Computed values

Task: estimate the DFT-HSE06 result for a neutral aluminum vacancy defect (Vac_Al) (site 4 of 4) in GaAl4P4As in Cm (30-atom supercell).
Answer: theoretical widest gap near the Fermi level 1.133 eV, theoretical gap between filled and empty levels 0.151 eV, net spin moment of the cell 3 μB and largest spin moment on one atom 0.304 μB

Experiment gives undoped YNbO4 (monoclinic fergusonite, C2/c) a band gap of 4.56 eV (powder, 300 K, diffuse reflectance).
Task: estimate the DFT-PBE result for calcium incorporated on the yttrium sublattice (Ca_Y) in YNbO4 in P2/c (1/4 substitution).
Answer: theoretical widest gap near the Fermi level 3.509 eV and theoretical gap between filled and empty levels 0.000 eV

Task: estimate the DFT-HSE06 result for an ultrathin sheet of P.
Answer: theoretical widest gap near the Fermi level 2.749 eV and theoretical gap between filled and empty levels 2.749 eV

Task: estimate the mBJ result for lead incorporated on the gallium sublattice (Pb_Ga) (next to 2 As and 2 P) in Ga2Al2P3As in Pm (biaxial strain: +3.6%, strain plane: (100) ({0001} in the hexagonal basis), Pb doping level: 25%).
Answer: theoretical widest gap near the Fermi level 0.431 eV and theoretical gap between filled and empty levels 0.000 eV

Experiment gives WMoS2Se2 (alloy, P63/mmc) an optical gap of 1.74 eV (nanostructure, UV-Vis absorbance).
Task: estimate the DFT-HSE06 result for WMoS2Se2 in Pm.
Answer: theoretical widest gap near the Fermi level 1.327 eV and theoretical gap between filled and empty levels 1.327 eV

Experimentally, undoped TiO2 (rutile, P42/mnm) has a band gap of 3.0 eV (bulk).
Task: estimate the PBE0 result for neutral interstitial oxygen (O_i) in rutile (TiO2) (24-atom supercell).
Answer: theoretical widest gap near the Fermi level 4.298 eV and theoretical gap between filled and empty levels 4.298 eV

Task: estimate the DFT-HSE06 result for tellurium incorporated on the sulfur sublattice (Te_S) (next to 3 Pt) in SnPtS2Se2 in P3m1 (1/8 substitution).
Answer: theoretical widest gap near the Fermi level 0.214 eV and theoretical gap between filled and empty levels 0.214 eV

In experiments on ZnS (F-43m), the band gap is 3.7 eV (zinc blende).
Q: What does PBE+D3 give for sphalerite (ZnS)?
A: The theoretical widest gap near the Fermi level is 2.113 eV and the theoretical gap between filled and empty levels is 2.113 eV.

In experiments on undoped ZnTe (F-43m), the band gap is 2.39 eV (2 K).
Task: estimate the optB88-vdW result for chlorine incorporated on the tellurium sublattice (Cl_Te) in ZnTe in R3m (12.5% Cl doping, +2% biaxial strain in the (111) plane).
Answer: theoretical widest gap near the Fermi level 0.329 eV and theoretical gap between filled and empty levels 0.000 eV

In experiments on undoped NiO (R-3m), the band gap is 3.5 eV (4 K, optical reflectivity).
Q: What does DFT-PBE give for a neutral O interstitial in NiO in R-3m (28-atom cell) (remark: doubtful)?
A: The theoretical widest gap near the Fermi level is 0.716 eV and the theoretical gap between filled and empty levels is 0.716 eV.

Experimentally, MgZn3O4 (alloy, P63mc) has a band gap of 3.83 eV (film, optical absorption).
Q: What does mBJ give for a neutral Zn interstitial in MgZn3O4 in R3m (32-atom cell)?
A: The theoretical widest gap near the Fermi level is 2.110 eV and the theoretical gap between filled and empty levels is 0.000 eV.

Q: What does DFT-HSE06 give for ordered ZrS1.5Se0.5 in P3m1?
A: The theoretical widest gap near the Fermi level is 1.176 eV and the theoretical gap between filled and empty levels is 1.176 eV.